| crystal | space group | method | theoretical energy gap [eV] | expt. |
|---|---|---|---|---|
| Hf2TeO6 | Aea2 | HSE06 | 4.39 | - |
| tetragonal Ti(PO₄)Cl | P4/nmm, No. 129 | r2SCAN+rVV10 | 3.07 | - |
| tetragonal CsRbO | P4/nmm, No. 129 | r2SCAN+rVV10 | 1.80 | - |
| tetragonal LiBS₂ | I4̄2d, No. 122 | HSE06 | 3.38 | - |
| monoclinic Eu(OH)Cl·2H₂O | P2₁, No. 4 | r2SCAN+rVV10 | 0.15 | - |
| Ba3In2P4 | C2/c | HSE06 | 1.84 | - |
| cubic Ba₂ZnWO₆ | Fm3̄m, No. 225 | r2SCANh | 4.31 | - |
| Mn2Hf3Ta2O13 | P1 | PBE | 1.96 | - |
| monoclinic AcAlCl₆ | C2, No. 5 | HSE06 | 6.50 | - |
| Au3NbTe4 | P-43m | an optimally tuned hybrid with spin-orbit coupling | 1.53 | - |
| monoclinic NaAg₂F₆ | C2/c, No. 15 | r2SCAN | 0.53 | - |
| cubic TlLuSe₂ | Fd3̄m, No. 227 | HSE06 | 1.78 | - |
| trigonal ordered K₀.₅Na₀.₅VCl₃ | P312, No. 149 | r2SCAN+U | 3.07 | - |
| monoclinic TlP₆Cl | Cm, No. 8 | HSE06 | 1.49 | - |
| Li7Mn3O3F7 | P4/mmm | r2SCAN+U | 2.48 | - |
| tetragonal Fe₂WO₆ | I4₁/amd, No. 141 | PBE | 0.00 | - |
| rhombohedral CaS₂O₆ | R3̄m, No. 166 | HSE06 | 7.29 | - |
| RbKS | Pnma | HSEsol | 3.29 | - |
| orthorhombic LiBi₃O₄Cl₂ | Amm2, No. 38 | G0W0 with spin-orbit coupling | 3.75 | - |
| rhombohedral Th₂TeI₂ | R3̄m, No. 166 | r2SCAN+rVV10 | 0.00 | - |
| rhombohedral CaBi₂Se₂S₂ | R3̄m, No. 166 | HSE06 | 1.61 | - |
| orthorhombic SrAl₂Se₄ | Ama2, No. 40 | r2SCAN+rVV10 | 3.44 | - |
| Pd3TeSe5 | P21 | HSE06 | 0.95 | - |
| ε-Ag₂V₄O₁₁ | - | r2SCAN+rVV10 | 0.74 | Ag2V4O11 (C2/m): band gap = 2.1 eV (nanostructure, UV-vis absorption) |